DFT results

When Al₈GaInP₁₀ (Pm) is calculated with PET-OMat-S (machine-learned potential), the bulk modulus K is 79 GPa.
We ran DFT-LDA on Sn₂Au₃Ag₃ (P6̄m2) (remark: doubtful) and found that its density of electronic states g(E) within roughly 0.4 eV on either side of the Fermi level is 0.269 states/eV per atom.
We ran DFT (PBEsol) on Pd₂CaSi₂ (I4/mmm) and found that its unit-cell parameter a is 4.160 Å and its c-axis length is 9.862 Å. Measurements on it find a = 4.22, c = 9.77 Å.
When SnSi₃ (Fmm2) is calculated with MACE-MPA-0 (machine-learned potential), the V/N is 25.2 Å3/atom.
When the (110) surface of FeCu3 (P4/mmm) (7.2 Å film) is calculated with DFT (PBE), the magnetic moment per atom is 0.71 μ_B/atom.
When the (101) tetragonal WSi₂ surface (I4/mmm) (14.9 Å thick) is calculated with DFT (PBE), the average nearest-neighbor distance is 2.583 Å, the extent of the slab's atomic coordinates along the surface normal is 13.75 Å and the min. internuclear distance is 2.544 Å.
When TiHf₂C₂O (I4/mmm) is calculated with DFT (PBEsol), the density of electronic states g(E) within roughly 0.2 eV on either side of the Fermi level is 0.325 states/eV per atom.
When the (101̄0) CdPb₂S₂Se surface (P3̄m1) (7.1 Å thick) is calculated with PW91, the electron affinity (EA) is 3.95 eV.
We ran DFT (r2SCAN) on the (112̄0) Ga₃In₂PAs₄ surface (R3m) (6.1 Å thick) and found that its average nearest-neighbor distance is 2.447 Å, its extent of the slab's atomic coordinates along the surface normal is 4.858 Å and its min. internuclear distance is 2.314 Å.
When Zn₃MgCd₄Te₈ (I4̄m2) is calculated with RPBE, the electron effective mass is 0.08 m_e.
We ran DFT (r2SCAN) on the Cs_K defect in In₄K (I4/mmm) (substitution level 1/5) and found that its density of electronic states g(E) within roughly 0.4 eV on either side of the Fermi level is 0.340 states/eV per atom.
When a neutral As vacancy (next to 2 B and 2 Ga) in Ga2BAs3 (Cm) (30-atom cell) is calculated with DFT (PBE), the average outward breathing displacement of the defect's nearest neighbours is 0.051 Å and the largest displacement magnitude among host-lattice atoms is 0.607 Å.